{"compound": "orthorhombic ordered Hf0.5Zr0.5O2", "space_group": "Pmmn", "system": "(010) facet, slab thickness = 3.6 Å", "method": "PBEsol", "electron affinity χ [eV]": 2.5}
{"compound": "GaP (gallium phosphide)", "system": "(110) facet, slab thickness = 11.6 Å", "method": "rSCAN", "electron affinity χ [eV]": 4.3, "experiment": "electron affinity 3.74 eV ((110) face, photoemission ionisation energy less the band gap)"}
{"compound": "cubic silver oxide", "system": "(111) facet, slab thickness = 10.9 Å", "method": "WC", "electron affinity χ [eV]": 4.7}
{"compound": "trigonal Se8 Sn3 Zr1", "space_group": "P-3m1", "system": "2D form, number of layers: 1", "method": "LAK", "electron affinity χ [eV]": 5.6}
{"compound": "AgCuS", "space_group": "Cmcm", "system": "(010) surface, 13.5 Å film", "method": "r2SCAN", "electron affinity χ [eV]": 4.5}
{"compound": "hexagonal GaS (gallium(II) sulfide)", "space_group": "P-6m2", "system": "2D form, 2-layer stack", "method": "HSE06@PBE", "electron affinity χ [eV]": 3.6}
{"compound": "BiAs2Sb3Se4Te5", "system": "sheet", "method": "r²SCAN+rVV10", "remark": "doubtful", "electron affinity χ [eV]": 4.2}
{"compound": "monoclinic O5 Ta1 V1", "space_group": "P21/m", "system": "(010) facet, slab thickness = 9.3 Å", "method": "HSEsol", "electron affinity χ [eV]": 4.8}
{"compound": "InAs (indium arsenide)", "system": "(10-10)-oriented film, roughly 8 angstroms thick", "method": "HSE06@PBE", "electron affinity χ [eV]": 4.0}
{"compound": "orthorhombic ordered In0.8Ga0.2As", "space_group": "Imm2", "system": "(100) facet, slab thickness = 4.3 Å", "method": "PBEsol", "electron affinity χ [eV]": 3.6}
{"compound": "orthorhombic Ge1 Si2", "space_group": "Imm2", "system": "(010) facet, film thickness: 5.9 Å, termination: H", "method": "r2SCAN", "electron affinity χ [eV]": 3.3}
{"compound": "monoclinic Ga1 In3 S1 Se3", "space_group": "Pm", "system": "2D form, 2-layer stack", "method": "r2SCAN", "remark": "doubtful", "electron affinity χ [eV]": 4.2}
{"compound": "orthorhombic ZrNBr (zirconium nitride bromide)", "space_group": "Pmmn", "system": "2D form, 2-layer stack", "method": "PBE+D3(BJ)", "electron affinity χ [eV]": 4.6}
{"compound": "LiGaS2", "space_group": "P3m1", "system": "(11-20) surface, 3.8 Å film", "method": "PBEsol", "electron affinity χ [eV]": 3.4}
{"compound": "ordered Mg0.5Cd0.5I2", "system": "2D form", "method": "PBEsol", "electron affinity χ [eV]": 4.0}
{"compound": "In2GaSb3", "space_group": "P3m1", "system": "(11-20) surface, 9.0 Å film", "method": "LDA", "electron affinity χ [eV]": 4.0}
{"compound": "trigonal Hf1 S1 Se1", "space_group": "P3m1", "system": "2D form, number of layers: 1", "method": "LDA", "electron affinity χ [eV]": 5.3}
{"compound": "chalcopyrite cadmium germanium phosphide", "space_group": "I-42d", "system": "(110) facet, slab thickness = 4.0 Å", "method": "HSE06@PBE", "electron affinity χ [eV]": 4.1, "experiment": "CdGeP2 (chalcopyrite, I-42d): electron affinity 3.98 eV"}
{"compound": "S1 Se5 Sn3", "system": "Bi substitutional on Se (site 3 of 5) in a sheet, substituted fraction x = 1/15", "method": "HSE06", "remark": "doubtful", "electron affinity χ [eV]": 5.3}
{"compound": "Ca3SSe2", "space_group": "P-6m2", "system": "(11-20) surface, 10.2 Å film", "method": "revPBE+D3(BJ)", "electron affinity χ [eV]": 2.3}
{"compound": "Bi4Te3Se3", "system": "neutral Te vacancy (3-fold site) in a sheet, 20-atom cell", "method": "RPBE+D3", "remark": "doubtful", "electron affinity χ [eV]": 4.5}
{"compound": "trigonal H1 Si1", "space_group": "P-3m1", "system": "2D form, 3-layer stack", "method": "LDA", "electron affinity χ [eV]": 3.3}
{"compound": "BaCa2S3", "space_group": "P-3m1", "system": "(11-20) surface, 4.1 Å film", "method": "PBEsol", "electron affinity χ [eV]": 1.8}
{"compound": "rhombohedral B2 N1 P1", "space_group": "R3m", "system": "(11-20) facet, slab thickness = 5.8 Å", "method": "PBEsol", "electron affinity χ [eV]": 4.3}